B1 indium(III) nitride, under uniaxial strain of +1% in the [111] direction; PBEsol; atomic volume: 13 Å3/atom [expt.: unstrained InN (P63mc): volume = 15.39 Å³/atom (diffraction)]
LuAgOSe [P4/nmm]; PBEsol; atomic volume: 17 Å3/atom